Calculated properties

When Cd0.2Zn0.8Se (alloy, zincblende, F-43m) is measured, the band gap is 2.37 eV (film, 300 K, spectroscopic ellipsometry). Calculations on ordered Cd0.2Zn0.8Se [I-4m2] (uniaxially strained by -2% along [001]) with PBE yield a theoretical direct band gap of 0.961 eV.
With LDA, we obtain for HfTiO4 [C2] (+1% biaxial strain in the (001) plane) a theoretical direct band gap of 2.862 eV.
In experiments on CuAlTe2 (chalcopyrite, I-42d) at ambient pressure, the band gap is 2.06 eV (300 K). Calculations on CuAlTe2 [P3m1] (at 4 GPa) with B3LYP yield a theoretical direct band gap of 0.694 eV.
Calculations on Pb2HfSnO6 [P4/mmm] (external pressure of 5 GPa) with HSE06 yield a theoretical direct band gap of 3.632 eV.
With PBE, we obtain for indium oxide fluoride (InOF) [Fddd] (+0.75% (010) biaxial strain) a theoretical direct band gap of 1.321 eV.
Calculations on Rb5AuSe3 [P-62m] with PBE yield a theoretical direct band gap of 0.713 eV.
Measurements on unstrained KTaO3 (Pm-3m) find a smallest direct gap of 4.15 eV (295 K, spectroscopic ellipsometry). Calculations on cubic potassium tantalum oxide (uniaxially strained by -4.5% along [111]) with GW (G₀W₀@PBE) yield a theoretical direct band gap of 3.768 eV.
When unstrained SiC (cubic, F-43m) is measured, the smallest direct gap is 6.0 eV (300 K). Calculations on 4H-carborundum (+1.2% (0001) biaxial strain) with PBE0@PBE yield a theoretical direct band gap of 5.087 eV.
Calculations on a two-dimensional crystal of LaOBiS2 (biaxial strain ε∥ = -0.8%) with HSE06@PBE yield a theoretical direct band gap of 1.294 eV.
With PBE, we obtain for SnGeSiSe6 [Cc] a theoretical direct band gap of 1.219 eV.
Calculations on Ga6AlAs7 [R3m] (uniaxially strained by -1.5% along [1-100]) with PBEsol yield a theoretical direct band gap of 0.511 eV.
Calculations on SrSnS3 [Pnma] with HSEsol (remark: doubtful: the step to a band edge, which was taken from another method's bands, may not hold here) yield a theoretical direct band gap of 1.760 eV.
Calculations on AlTaO4 [Pnc2] with PBEsol yield a theoretical direct band gap of 3.888 eV.
In the lab, unstrained SiO2 (P42/mnm) shows an optical gap of 8.75 eV (single crystal, 290 K, optical absorption threshold). Calculations on α-quartz silicon dioxide (+3.6% (0001) biaxial strain) with HSE06@PBE yield a theoretical direct band gap of 7.801 eV.
Calculations on Y2CdSe4 [P3m1] (at 1.5 GPa) with HSE06 yield a theoretical direct band gap of 1.125 eV.
Experimentally, unstrained BaTiO3 (tetragonal, P4mm) has a smallest direct gap of 3.05 eV (single crystal, 298 K, from k^2 extrapolation, optical absorption edge). Calculations on tetragonal perovskite barium titanium oxide ((001) biaxial strain, ε∥ = +1%, ε⊥ = 0) with GW (G₀W₀@LDA) yield a theoretical direct band gap of 3.759 eV.